Computed values

Q: What does r²SCAN give for trigonal CuAl5O9 (copper aluminum oxide) in P-3, #147 (remark: the magnetic order is undecided)?
A: The largest atom-resolved magnetic moment is 1.05 μ_B, the spontaneous magnetization is 0.18 T and the energy change from FM to the most stable non-FM ordering is 0.0 meV per magnetic atom.

Task: estimate the r²SCAN result for triclinic Ca8Mn15BeP16 (calcium manganese beryllium phosphide) in P1, #1.
Answer: largest atom-resolved magnetic moment 3.90 μ_B, spontaneous magnetization 0.08 T and energy change from FM to the most stable non-FM ordering -400 meV per magnetic atom

Task: estimate the r²SCAN result for orthorhombic Ta2MnCu3Rb6Se4S8 in Fddd, #70 (remark: the magnetic order is undecided).
Answer: largest atom-resolved magnetic moment 2.06 μ_B, spontaneous magnetization 0.03 T and energy change from FM to the most stable non-FM ordering 0.0 meV per magnetic atom

Q: What does BEEF-vdW give for rhombohedral CaEu2Ag2 intermetallic in R-3, #148?
A: The largest atom-resolved magnetic moment is 6.97 μ_B, the spontaneous magnetization is 1.08 T, the absolute spin polarisation at the Fermi level is 37 % and the energy change from FM to the most stable non-FM ordering is 6 meV per magnetic atom.

Q: What does r²SCAN give for CoZr2SnTe2 in P-4m2?
A: The largest atom-resolved magnetic moment is 1.79 μ_B, the spontaneous magnetization is 0.00 T, the absolute spin polarisation at the Fermi level is 0.00 % and the energy change from FM to the most stable non-FM ordering is -48 meV per magnetic atom.

Q: What does r²SCAN give for orthorhombic Fe2ReIn intermetallic in Cmcm, #63 (remark: the magnetic order is undecided)?
A: The largest atom-resolved magnetic moment is 2.88 μ_B, the spontaneous magnetization is 1.00 T, the absolute spin polarisation at the Fermi level is 25 % and the energy change from FM to the most stable non-FM ordering is 0.0 meV per magnetic atom.

Q: What does r²SCAN give for tetragonal Ta3Ru4Cd2 intermetallic in I4/mmm, #139 (remark: the magnetic order is undecided)?
A: The largest atom-resolved magnetic moment is 0.25 μ_B, the spontaneous magnetization is 0.03 T, the absolute spin polarisation at the Fermi level is 41 % and the energy change from FM to the most stable non-FM ordering is 0.3 meV per magnetic atom.

In experiments on Co0.5Mn0.5B (alloy, Pnma), the saturation moment per atom is 0.4245 μB (VSM).
Task: estimate the r²SCAN result for triclinic MnCoB2 (manganese cobalt boride) in P-1, #2.
Answer: largest atom-resolved magnetic moment 2.15 μ_B, spontaneous magnetization 0.00 T, absolute spin polarisation at the Fermi level 0.00 % and energy change from FM to the most stable non-FM ordering -8 meV per magnetic atom

Q: What does r²SCAN+D4 give for tetragonal ordered Pa2Se0.5S0.5 in P4/nmm, #129 (remark: the magnetic order is undecided)?
A: The largest atom-resolved magnetic moment is 0.34 μ_B, the spontaneous magnetization is 0.00 T, the absolute spin polarisation at the Fermi level is 0.00 % and the energy change from FM to the most stable non-FM ordering is -1 meV per magnetic atom.

Task: estimate the r²SCAN result for monoclinic Ca2GdTaO6 (calcium gadolinium tantalum oxide) in P21/c, #14 (remark: the magnetic order is undecided).
Answer: largest atom-resolved magnetic moment 6.84 μ_B, spontaneous magnetization 0.61 T and energy change from FM to the most stable non-FM ordering 0.0 meV per magnetic atom

Task: estimate the r²SCAN result for cubic LiCoV4O8 (lithium cobalt vanadium oxide) in F-43m, #216.
Answer: largest atom-resolved magnetic moment 2.36 μ_B, spontaneous magnetization 0.33 T, absolute spin polarisation at the Fermi level 100 % and energy change from FM to the most stable non-FM ordering -57 meV per magnetic atom

Q: What does r²SCAN+rVV10 give for triclinic Mn4O10H11F7 in P-1, #2?
A: The largest atom-resolved magnetic moment is 2.42 μ_B, the spontaneous magnetization is 0.00 T and the energy change from FM to the most stable non-FM ordering is -10 meV per magnetic atom.

Task: estimate the r²SCAN result for tetragonal BaPdSnSe4 (barium palladium tin selenide) in I4/mcm, #140 (remark: the magnetic order is undecided).
Answer: largest atom-resolved magnetic moment 0.70 μ_B, spontaneous magnetization 0.09 T, absolute spin polarisation at the Fermi level 34 % and energy change from FM to the most stable non-FM ordering 0.9 meV per magnetic atom

Measurements on NiWO4 (P2/c) find an ordered moment of 2.25 μB (single crystal, for Ni, single-crystal neutron diffraction).
Task: estimate the r²SCAN+U result for NiWO4 in P-421m.
Answer: largest atom-resolved magnetic moment 1.68 μ_B, spontaneous magnetization 0.00 T and energy change from FM to the most stable non-FM ordering -1 meV per magnetic atom

Task: estimate the r²SCAN+U result for rhombohedral YCu31O48 (yttrium copper oxide) in R3, #146.
Answer: largest atom-resolved magnetic moment 0.89 μ_B and energy change from FM to the most stable non-FM ordering -79 meV per magnetic atom

Q: What does r²SCAN give for cubic Ru2MnIn intermetallic in Fm-3m, #225?
A: The largest atom-resolved magnetic moment is 3.43 μ_B, the spontaneous magnetization is 0.00 T, the absolute spin polarisation at the Fermi level is 0.00 % and the energy change from FM to the most stable non-FM ordering is -32 meV per magnetic atom.